Cs2MgCl4 (Pnma): calculated and measured properties

Volume
- calculated, r²SCAN: 34.97 Å³/atom
- calculated, r2SCAN+rVV10: 33.24 Å³/atom
- expt.: 34.72 Å³/atom (diffraction)